{"compound": "Cu1 Pd6 Sc1", "space_group": "Fm-3m, no. 225", "method": "r2SCAN meta-GGA", "formation energy [eV/atom]": -0.43}
{"compound": "F6 Fe1 K1 Mn1", "space_group": "Pmmm, no. 47", "method": "r2SCAN+rVV10", "largest atomic moment [μB]": 4.03, "magnetisation [T]": 0.00, "lead of parallel spins over the best other order [meV per magnetic atom]": -114}
{"compound": "AlSi4C4N", "space_group": "R3m", "method": "HSEsol", "formation energy [eV/atom]": -0.54}
{"compound": "Fe1 In2 Mn1 O6", "space_group": "Pc, no. 7", "method": "r2SCAN meta-GGA", "magnetic moment [μB/atom]": 0.00}
{"compound": "Ag1 Cu1 F4", "space_group": "P21/c, no. 14", "method": "r2SCANh", "magnetic moment [μB/atom]": 0.00}
{"compound": "Ag1 F4 Sr1", "space_group": "I4/mcm, no. 140", "method": "r2SCAN meta-GGA", "magnetic moment [μB/atom]": 0.00}
{"compound": "B2 NiAl", "space_group": "Pm-3m, no. 221", "method": "derived from the RPA on formation and cohesion (on PBEsol's orbitals)", "heat of formation per weight by the RPA [kJ/g]": 1.351}
{"compound": "Cs1 F3 Pd1", "space_group": "Pm-3m, no. 221", "system": "transition: Néel", "method": "r2SCAN linear response", "Curie-Weiss temperature by linear response [K]": -945, "magnon bandwidth by linear response [meV]": 335, "magnon speed by linear response [km/s]": 128.7}
{"compound": "Ag4 O9 Y4", "space_group": "Pm, no. 6", "method": "r2SCAN meta-GGA", "density [g/cm³]": 5.86, "energy above competing phases [meV/atom]": 55, "cohesive energy [eV/atom]": 5.44}
{"compound": "Cu1 F5 Sr1", "space_group": "C2/c, no. 15", "method": "HSE06 hybrid DFT", "magnetic moment [μB/atom]": 0.00}
{"compound": "Sr2YWO6", "space_group": "P21/c", "method": "r2SCAN meta-GGA", "magnetic moment [μB/atom]": 0.00}
{"compound": "RbPd4B2", "space_group": "Cmmm", "method": "r2SCAN+rVV10", "density [g/cm³]": 6.97, "cohesive energy [eV/atom]": 4.50, "states at Fermi level [per eV per atom]": 0.439}
{"compound": "Fe1 Mn1 Na2 O4", "space_group": "P2/c, no. 13", "method": "r2SCAN meta-GGA", "largest altermagnetic splitting [eV]": 0.33, "mean altermagnetic splitting [eV]": 0.109, "lead of the best altermagnetic order over the best other [meV per magnetic atom]": 0.0}
{"compound": "Mn2 N7 Zr6", "space_group": "P4/mmm, no. 123", "method": "r2SCAN meta-GGA", "magnetic moment [μB/atom]": 0.00}
{"compound": "K2SnBr6", "space_group": "Pc", "method": "r2SCAN+rVV10", "magnetic moment [μB/atom]": 0.00}
{"compound": "CaFe2O4", "space_group": "R3m", "lab value": "CaFe2O4 (Pnma): ordered moment = 4 μB (for Fe, 4.2 K)", "method": "r2SCAN meta-GGA", "largest atomic moment [μB]": 3.82, "magnetisation [T]": 0.69, "lead of parallel spins over the best other order [meV per magnetic atom]": -144.8}
{"compound": "Na3 O7 W2", "space_group": "I4/mmm, no. 139", "method": "r2SCAN+U", "largest atomic moment [μB]": 0.11, "magnetisation [T]": 0.03, "size of the spin polarisation at Fermi level [%]": 45, "lead of parallel spins over the best other order [meV per magnetic atom]": 11}
{"compound": "B4 Os1 U1", "space_group": "Pbam, no. 55", "method": "r2SCAN meta-GGA", "remark": "the magnetic order is undecided", "largest atomic moment [μB]": 1.52, "magnetisation [T]": 0.00, "size of the spin polarisation at Fermi level [%]": 0.0, "lead of parallel spins over the best other order [meV per magnetic atom]": -8}
{"compound": "Rh4Pt4B", "space_group": "I4/mmm", "method": "r2SCAN meta-GGA", "formation energy [eV/atom]": -0.07}
{"compound": "In4 Ir1 Na1", "space_group": "Fmmm, no. 69", "method": "r2SCAN meta-GGA", "volume [Å³/atom]": 23.7}
{"compound": "F1 O1 Sb1", "space_group": "P212121, no. 19", "method": "DFT (PBE)", "formation energy [eV/atom]": -1.75}
{"compound": "YBeSi", "space_group": "I-4m2", "method": "r2SCAN meta-GGA", "magnetic moment [μB/atom]": 0.00}
{"compound": "F5 Mn1 Sr1", "space_group": "C2/c, no. 15", "method": "r2SCAN+U", "volume [Å³/atom]": 16.1}
{"compound": "As4 Cu1 K1 Zn1", "space_group": "I-4m2, no. 119", "method": "HSE06 hybrid DFT", "calculated band gap [eV]": 0.00}
{"compound": "CsCrH2F2", "space_group": "R3m", "method": "r2SCAN+rVV10", "remark": "the magnetic order is undecided", "largest atomic moment [μB]": 2.18, "magnetisation [T]": 0.10}
{"compound": "GdFeO3 perovskite", "lab value": "formation enthalpy = -1360 kJ/mol (298.15 K, solid-state electrochemical cells and DSC)", "method": "r2SCAN+U", "formation energy [eV/atom]": -2.81}
{"compound": "szomolnokite (FeSO4·H2O)", "space_group": "C2/c", "lab value": "formation enthalpy = -1243.7 kJ/mol for FeSO4(H2O) (298 K)", "method": "r2SCAN meta-GGA", "formation energy [eV/atom]": -1.35}
{"compound": "Mn1 Pt1 Si1", "space_group": "Pnma, no. 62", "method": "r2SCAN meta-GGA", "volume [Å³/atom]": 14.5}
{"compound": "Br3 H1 I2 W2", "space_group": "Ama2, no. 40", "method": "r2SCAN+U+rVV10", "formation energy [eV/atom]": -0.25}
{"compound": "Ga1 V3", "space_group": "Fm-3m, no. 225", "method": "DFT (PBE)", "formation energy [eV/atom]": -0.13}
{"compound": "Hg1 O4 S1", "space_group": "Cmcm, no. 63", "lab value": "Hg1 O4 S1 (rhombic, Pmn21): density = 6.47 g/cm³ (293 K)", "method": "r2SCANh", "calculated least direct gap [eV]": 3.14, "density [g/cm³]": 5.98, "energy above competing phases [meV/atom]": 19}
{"compound": "Au1 Cr1 Pt2 Zn2", "space_group": "P4mm, no. 99", "method": "DFT (PBE)", "formation energy [eV/atom]": -0.35}